Q: What does r²SCAN give for SrAl2TiO6 (space group C2/c)?
A: The heat of formation is -3.28 eV/atom.

Q: What does r2SCAN+rVV10 give for C5H7CdCl2N3O3 (space group P-1, triclinic)?
A: The average volume per atom is 11.2 Å3/atom.
As measured, it has a volume of 11.65 Å³/atom (150 K, diffraction).

Q: What does r²SCAN give for CoCrP2 (space group Pmn21, orthorhombic)?
A: The heat of formation is -0.50 eV/atom.

Task: estimate the r²SCAN result for HfInMgZr (space group P4/nmm, tetragonal).
Answer: hyperbolic bandwidth 0.00 eV and mean interband ε″ (800–2500 nm) 44

Task: estimate the r²SCAN result for CaIrInSn (space group C2/m).
Answer: ε_2^inter(3 eV) 12 and ε_2^inter(5 eV) 7.1

Task: estimate the r2SCAN+rVV10 result for AgCl6CsOs (space group C2, monoclinic).
Answer: main component V_zz of the EFG tensor at Cs -5.84 ×10²¹ V/m², η_Q(Cs) 0.64, absolute value of the nuclear quadrupole coupling constant of cesium 0.484 MHz, max. NQR freq. (Cs) 0.099 MHz, main component V_zz of the EFG tensor at Ag -4.91 ×10²¹ V/m² and η_Q(Ag) 0.14

Task: estimate the r²SCAN result for BiMg14Zr (space group Amm2, orthorhombic).
Answer: Bader partial charge averaged over Mg sites 0.41 e, Bader partial charge averaged over Zr sites -3.44 e and Bader partial charge averaged over Bi sites -2.27 e

Q: What does r2SCAN+rVV10 give for Br6KNaNp (space group P-31c, trigonal)?
A: The abs(m_spin) on Np (SOC) is 2.82 Bohr magnetons and the net spin magnetic moment including spin–orbit interaction is 2.88 μB per formula unit.

Q: What does r²SCAN give for Ba2PdTaO6 (space group Fm-3m)?
A: The 5p orbital population per Ba atom (occupied states) is 5.9, the mean energy of the filled barium 5p states measured from the Fermi level is -11.78 eV, the 4d orbital population per Pd atom (occupied states) is 8.1, the mean energy of the filled palladium 4d states measured from the Fermi level is -3.83 eV, the 5d orbital population per Ta atom (occupied states) is 2.4 and the mean energy of the filled tantalum 5d states measured from the Fermi level is -4.89 eV.

Task: estimate the r2SCAN+U result for CoF7MgNa2 (space group Imma, orthorhombic).
Answer: electron effective mass for density of states calculations 36 m_e, electron effective density of states (Nc) at room temperature 5.4e+21 cm⁻³, energy distance to the next-lowest conduction band with the same spin orientation 0.10 eV, valence-band hole effective mass 37 m_e, hole density-of-states effective mass 27 m_e and N_V (300 K) 3.6e+21 cm⁻³

Q: What does r²SCAN give for GaIr6Sc5 (space group Immm, orthorhombic)?
A: The Bader partial charge averaged over Sc sites is 1.63 e, the Bader partial charge averaged over Ir sites is -1.46 e and the Bader partial charge averaged over Ga sites is 0.62 e.

Task: estimate the r2SCAN+rVV10 result for RbTlBeBr4 (space group P21/m).
Answer: E_hull 7 meV atom⁻¹, cohesive energy (E_coh) 3.23 eV/atom, mass density 4.75 g/cm3 and formation energy with SOC -1.348 eV/atom

Q: What does r²SCAN give for AgZn4Al (space group F-43m)?
A: The 400–700 nm absorption cross section per volume of a sphere in water in the small-particle limit is 6.5 μm²/μm³ and the 700–1350 nm absorption cross section per volume of a sphere in water in the small-particle limit is 1.9 μm²/μm³.

Task: estimate the r2SCAN+U+rVV10 result for YInVCl6 (space group P-31c).
Answer: effective mass of electrons 2.60 m_e

Q: What does r²SCAN give for MgSc3 (space group P4/mmm, tetragonal)?
A: The 3d orbital population per Sc atom (occupied states) is 1.9 and the mean energy of the filled scandium 3d states measured from the Fermi level is -0.86 eV.

Q: What does r²SCAN give for Pd4ScSn (space group C2/m, monoclinic) (remark: metallic, and in good metals electrons carry most of the heat)?
A: The Pugh ratio (K/G) is 4.28, the longitudinal sound velocity v_L is 4.42 km s⁻¹, the v_t is 1.86 km s⁻¹, the mean sound velocity v_m is 2.11 km s⁻¹, the Debye temperature θ_D is 247 K and the minimum lattice contribution to the thermal conductivity is 0.70 W/(m K).

Task: estimate the r2SCAN+rVV10 result for Cu2Rb2Se4Th (space group C2/m, monoclinic).
Answer: Bader partial charge averaged over Rb sites 0.79 e, Bader partial charge averaged over Cu sites 0.35 e, Bader partial charge averaged over Th sites 2.18 e and Bader partial charge averaged over Se sites -1.11 e

Q: What does r2SCAN+rVV10 give for C8H8Br2O (space group P21, monoclinic)?
A: The electron mass in a direction 4° away from the perpendicular to the b–c plane is 3.0 m_e, the effective electron mass at 4° to the c direction is 7.4 m_e and the conduction-band effective mass along b is 11 m_e.

Task: estimate the r2SCAN+rVV10 result for Ba8NS3Se3 (space group R-3m, rhombohedral).
Answer: 3p orbital population per S atom (occupied states) 5.4 and mean energy of the filled sulfur 3p states measured from the Fermi level -3.46 eV

Task: estimate the r²SCAN result for Y8Ge3SeS4 (space group R-3m).
Answer: ε_2^inter(3 eV) 7.8 and ε_2^inter(5 eV) 6.5

Q: What does r²SCAN give for NbPtZr2 (space group P4/mmm, tetragonal)?
A: The maximum ρλ over the transport axes is 13.5 ×10⁻¹⁶ Ω m².

Q: What does r2SCAN+rVV10 give for C10H10FeN4O10 (space group P-1)?
A: The separation of the two highest valence bands in the VBM spin channel is 2.96 eV and the magnitude of the VBM offset between spin channels is 1.40 eV.

Q: What does r²SCAN give for Ge3La2Ni4Sn (space group P-4m2, tetragonal)?
A: The density of states at the Fermi level with spin-orbit coupling is 0.65 per eV per atom.

Task: estimate the r²SCAN result for CuLa2Si3Zn4 (space group P-4m2, tetragonal).
Answer: 5d orbital population per La atom (occupied states) 2.6, mean energy of the filled lanthanum 5d states measured from the Fermi level -2.79 eV, 4f orbital population per La atom (occupied states) 0.2, mean energy of the filled lanthanum 4f states measured from the Fermi level -1.99 eV, 3d orbital population per Cu atom (occupied states) 9.8 and mean energy of the filled copper 3d states measured from the Fermi level -3.05 eV

Q: What does r2SCAN+rVV10 give for C6H12N2O5S (space group P-1, triclinic)?
A: The nearest-neighbour bond length d(H–O) is 0.97 angstrom, the nearest-neighbour bond length d(H–N) is 1.04 angstrom, the nearest-neighbour bond length d(C–H) is 1.08 angstrom, the nearest-neighbour bond length d(C–N) is 1.34 angstrom and the nearest-neighbour bond length d(O–S) is 1.48 angstrom.

Task: estimate the r²SCAN result for HfPt5P (space group P4/mmm).
Answer: real part of the relative permittivity at 633 nm 11 and optical dielectric constant (imaginary part, 633 nm) 26

Task: estimate the r²SCAN result for Al2InIr3 (space group P4/mmm, tetragonal).
Answer: ε_2^inter(3 eV) 12 and ε_2^inter(5 eV) 8.1

Q: What does r²SCAN give for AlAuBa (space group P213, cubic)?
A: The nearest-neighbour bond length d(Au–Al) is 2.52 angstrom and the nearest-neighbour bond length d(Ba–Au) is 3.27 angstrom.

Task: estimate the r2SCAN+rVV10 result for H4NaO8PS (space group P21, monoclinic).
Answer: Bader partial charge averaged over Na sites 0.91 e, Bader partial charge averaged over H sites 0.68 e, Bader partial charge averaged over P sites 3.89 e, Bader partial charge averaged over S sites 4.07 e and Bader partial charge averaged over O sites -1.45 e

Task: estimate the r²SCAN result for Cu6Ga6Sn (space group Immm, orthorhombic).
Answer: density of states at the Fermi level with spin-orbit coupling 0.30 per eV per atom

Q: What does r2SCAN shifted to the HSE06 gap give for Al5N3O3 (space group Pmm2, orthorhombic)?
A: The E_onset (direct absorption, α = 1/μm) is 5.74 eV, the calculated offset of the absorption onset above the band gap is 0.70 eV, the E_onset (direct absorption, α = 10/μm) is 6.53 eV, the 589 nm absorption coefficient due to k-conserving transitions is 0.00 per μm and the ideal solar conversion efficiency of a 0.5 micron thick PV cell without phonon-assisted absorption is 0.0 %.

Q: What does r2SCAN+rVV10 give for CsRbThCl6 (space group P-31c)?
A: The Bader partial charge averaged over Cs sites is 0.89 e, the Bader partial charge averaged over Rb sites is 0.88 e, the Bader partial charge averaged over Th sites is 2.63 e and the Bader partial charge averaged over Cl sites is -0.73 e.